lacunar spinel GaTa4Se8: calculated and measured properties

Lattice constant a
- expt.: 10.358 Å (293 K, diffraction)
- expt.: 10.37 Å (quoted from Ben Yaich et al.)
- calculated, PBEsol: 10.34 Å
- calculated, r²SCAN: 10.45 Å

Band gap
- expt.: 0.12 eV (cubic lacunar spinel, 300 K, optical conductivity)
- calculated, r²SCAN+rVV10: 0.00 eV
- calculated, PBEsol: 0.00 eV
- calculated, PBE: 0.00 eV
- calculated, r²SCAN: 0.00 eV

Volume
- expt.: 21.37 Å³/atom (293 K, diffraction)
- calculated, MACE-MPA-0 (machine-learned potential): 22.46 Å³/atom
- calculated, r²SCAN: 21.89 Å³/atom
- calculated, PBEsol: 21.27 Å³/atom
- calculated, PBE: 22.26 Å³/atom
- calculated, PET-OMat-S (machine-learned potential): 22.33 Å³/atom